tetragonal EuRhAs [I41md, no. 109] was studied in DFT (r2SCAN), where its shear modulus equals 32 GPa and its Young's modulus equals 87 GPa.

ErAsTe [Pnma] was studied in hybrid DFT (HSE06) (remark: 4f levels left out), where its theoretical band gap equals 0.5 eV.

monoclinic Sr2Mn3O8 [C2/m, no. 12] was studied in PET-OMat, where its rise of pressure for each kelvin at fixed volume and 300 K by a learned potential equals 2.68 MPa/K.

tetragonal Tl2BaTa2O7 [I4/mmm, no. 139] was studied in r2SCAN+rVV10, where its formation energy equals -2.7 eV per atom.

In the lab, Ge2As2Te5 (P-3m1) shows a density of 6.3 g/cm³ (trigonal, X-ray density). Within r2SCAN+D4, Ge2As2Te5 [P-3m1] is found to have a density of 6.06 g/cm³, an energy above competing phases of 18 meV/atom and a states at Fermi level of 0.06 per eV per atom.

K2FeO4 [P-3m1] was studied in r2SCAN+U, where its theoretical band gap equals 2.2 eV.

Within r2SCAN+U, monoclinic SrBiMn2O6 [P21/m, no. 11] is found to have a net magnetic moment of 0.7 μB per atom.

tetragonal Li2SiH6 [P42/mnm, no. 136] was studied in hybrid DFT (HSE06), where its theoretical band gap equals 3.7 eV.

AlBO3 [C2/c] was studied in hybrid DFT (HSE06), where its net magnetic moment equals 0.0 μB per atom.

tetragonal NaBePO4 [I-4, no. 82] was studied in DFT (r2SCAN), where its net magnetic moment equals 0.0 μB per atom.

Within DFT (r2SCAN), trigonal MgB2C2 [P-3m1, no. 164] is found to have a theoretical band gap of 2.4 eV.

Within DFT (r2SCAN), RbPd4As2 [R-3m] is found to have a net magnetic moment of 0.0 μB per atom.

Within a search for the first decomposition (r2SCAN+U), in part estimated by learned potentials, Cs3MnO4 [I-42m] (remark: the crystal is unstable) is found to have an energy to give off O2 of 4.64 eV per molecule.

Experiment gives CsZn4As3 (P4/mmm) a volume of 23.08 Å³/atom (200 K, diffraction). Within DFT (PBE), tetragonal CsZn4As3 [P4/mmm, no. 123] is found to have a volume of 24 Å³ per atom.

Within hybrid DFT (HSE06), orthorhombic Ca3AlP3 [Pnma, no. 62] is found to have a theoretical least direct gap of 1.53 eV.

Within r2SCAN+rVV10, hexagonal CuVCl3 [P63/m, no. 176] is found to have a density of 3.64 g/cm³, an energy above competing phases of 82 meV/atom and a cohesive energy of 3.87 eV/atom.

Within hybrid DFT (HSE06), tetragonal Cs2KCd3P3 [P4/nmm, no. 129] is found to have a theoretical band gap of 1.0 eV.

Within hybrid DFT (HSE06), trigonal LuYF6 [P-3, no. 147] is found to have a theoretical band gap of 10.5 eV.

Within hybrid DFT (HSE06), orthorhombic CsTaCl6 [Pmn21, no. 31] is found to have a theoretical least direct gap of 4.06 eV.

tetragonal Cs2AlTaO5 [P4/nmm, no. 129] was studied in DFT (r2SCAN), where its density equals 5.83 g/cm³, its energy above competing phases equals 182 meV/atom and its cohesive energy equals 5.65 eV/atom.

Within DFT (r2SCAN), orthorhombic RbCu2I3 [Cmcm, no. 63] is found to have a net magnetic moment of 0.0 μB per atom.

Within r2SCAN+rVV10, monoclinic Tl4Hg3O4 [P2/m, no. 10] is found to have a shear modulus of 11 GPa and a Young's modulus of 30 GPa.

Within DFT (r2SCAN), trigonal Sr3CoO5 [P-3, no. 147] is found to have a volume of 16 Å³ per atom.

orthorhombic OsN2Br2 [Immm, no. 71] was studied in rev-vdW-DF2, where its volume equals 21 Å³ per atom.